First-principles data

compound; space group; system; functional; remark; result; observed
fcc scandium(II) hydride; -; -; phonons alone in r2SCAN, at 300 K; -; electron mean free path at 300 K 8.7 nm; -
AgBiHgI6; P312; -; r2SCAN+rVV10; -; "crystallographic density Dx 6.34 g/cm^3; E_hull (compound itself excluded from the hull) 14 meV per atom; cohesive energy 2.07 eV/atom"; -
TiNb2O3; No. 123; -; r²SCAN; -; "crystallographic density Dx 6.47 g/cm^3; E_hull (compound itself excluded from the hull) 20 meV per atom; cohesive energy 6.75 eV/atom; density of states at the Fermi level 0.20 per eV per atom"; -
NaBaBN2; P4/nmm; -; r²SCAN; without LO-TO splitting; maximum zone-center phonon frequency (no LO-TO splitting) 1791 cm^-1; -
SrIrPb3; I4mm; -; PBEsol with the coupling to phonons; -; electronic heat capacity coefficient γel 5.63 mJ/(mol K²); -
BaThS3; No. 63; -; a calculation of effective masses (r2SCAN on HSE06's structure, without spin-orbit coupling); -; "hole effective mass in the lightest direction 1.05 mₑ; effective hole mass mh* along the direction of largest mass 3.72 mₑ; separation ΔE between the top valence band and the next lower band at the hole band edge 0.00 eV; smallest vertical gap to the next band up among states near the conduction band edge 0.44 eV; minimum splitting between the top two valence bands near the VBM 0.00 eV"; -
Sc2Co; No. 140; -; r²SCAN; -; heat of formation -0.13 eV/atom; formation enthalpy = -80.2 kJ/mol, or -0.277 eV per atom (give or take 0.02, by direct synthesis calorimetry)
IrSbAs; No. 14; -; r2SCAN, of the electrons alone, at long wavelengths; -; "index of refraction (n) 4.356; optical birefringence 0.358"; -
Y2HfN3; Immm; -; isotropic Eliashberg theory in PBEsol; -; Tc (isotropic Migdal–Eliashberg) 0.3 K; -
SnBrF3; No. 107; -; HSE; -; calculated minimum direct energy gap 3.11 eV; -
NaBeAs; No. 129; -; a calculation of effective masses (r2SCAN on HSE06's structure, without spin-orbit coupling); -; "hole effective mass in the lightest direction 0.25 mₑ; effective hole mass mh* along the direction of largest mass 3.85 mₑ; separation ΔE between the top valence band and the next lower band at the hole band edge 0.00 eV; smallest vertical gap to the next band up among states near the conduction band edge 0.22 eV; minimum splitting between the top two valence bands near the VBM 0.00 eV; average effective mass of the heavier carrier (r2SCAN) 0.46 mₑ"; -
ScHf3Sn2B4; No. 156; -; r²SCAN; -; "crystallographic density Dx 9.75 g/cm^3; cohesive energy 6.24 eV/atom; density of states at the Fermi level 0.199 per eV per atom"; -
SnSeS; No. 10; -; r2SCAN+rVV10; -; magnetic moment 0.00 μ_B/atom; -
PbSn(CN2)2; No. 26; -; r2SCAN+rVV10; -; electron effective mass 0.68 mₑ; -
KCuH3; No. 139; -; HSE; -; calculated minimum direct energy gap 1.21 eV; -
CeRuN2H; No. 123; -; r²SCAN; the magnetic order is undecided; magnetic moment 0.19 μ_B/atom; -
Ca3Zr2TiO9; No. 158; -; r²SCAN; -; magnetic moment 0.00 μ_B/atom; -
Cs2NaRhF6; No. 225; -; PBEsol, at 300 K with vibrations; -; atomic volume at 300 K with phonon contributions (PBEsol) 16.97 Å3/atom; -
KCaAs; No. 216; temperature: 300; Boltzmann equation in PET-MAD, on a structure that the potential relaxed and DFT didn't; -; "κC/(κP + κC) at 300 K (phonon BTE, ML potential) 7 %; four-phonon scattering rate normalized to the total rate for heat-carrying phonons at 300 K (BTE with MLP force constants) 17 %; phonon mean free path at 50% cumulative lattice thermal conductivity at 300 K (BTE, machine-learning potential) 15.3 nm"; -
CaMgPb2; No. 225; -; r²SCAN; -; calculated energy gap 0.00 eV; -
Li3Tl2Pb; No. 164; -; GGA-PBEsol; -; "direction-averaged CLTE (PBEsol, full QHA, T = 300 K) 43.1 ppm/°C; PBEsol percentage of the other modes' thermal expansion cancelled at 300 K by phonons that stiffen on expansion 0.0 %; (∂T/∂P)_S at 300 K from PBEsol 16.0 K/GPa"; -
Ba2UO2Cl2F4; No. 12; -; HSE; -; calculated minimum direct energy gap 2.95 eV; -
Hf3Re; Immm; wavelength: 800, thickness: 10; GGA-PBEsol; -; "chroma √(a*² + b*²) 2; solar-weighted absorptance of a planar surface 44 %; light transmittance τv for a 10-nm-thick layer 22 %; bandwidth of hyperbolic dispersion 0.00 eV"; -
CsSi2P3; No. 115; -; r²SCAN; -; "crystallographic density Dx 3.36 g/cm^3; density of states at the Fermi level 0.14 per eV per atom"; -
CsZnCl3; No. 38; -; r2SCAN+rVV10, at 0 K, by one route; -; spontaneous polarization 28.9 μC cm⁻²; -
Rb2SnO3 (rubidium stannate); No. 63; -; r²SCAN; -; "crystallographic density Dx 4.88 g/cm^3; E_hull (compound itself excluded from the hull) -43 meV per atom; cohesive energy 3.97 eV/atom"; -
Sr4SnO6; No. 167; -; r²SCAN; without LO-TO splitting; maximum zone-center phonon frequency (no LO-TO splitting) 569 cm^-1; -
Sb(SO4)F; No. 11; -; r2SCAN+rVV10, calibrated; -; antimony-121 chemical isomer shift -7.88 mm/s; -
CsRbPtC2; P3m1; -; HSE; -; calculated minimum direct energy gap 1.93 eV; -
rhombohedral Ir3Te8; -; -; r2SCAN+rVV10; -; magnetic moment 0.00 μ_B/atom; -
YPt2Al2; No. 139; -; r²SCAN; -; "bandwidth of hyperbolic dispersion 0.00 eV; chroma √(a*² + b*²) 20; CIELAB lightness 85; color coordinate a* -2; CIELAB b* 20; lowest principal plasma energy 5.18 eV"; -
Pb2HgO2F2; No. 12; -; r2SCAN+rVV10; without LO-TO splitting; maximum zone-center phonon frequency (no LO-TO splitting) 597 cm^-1; -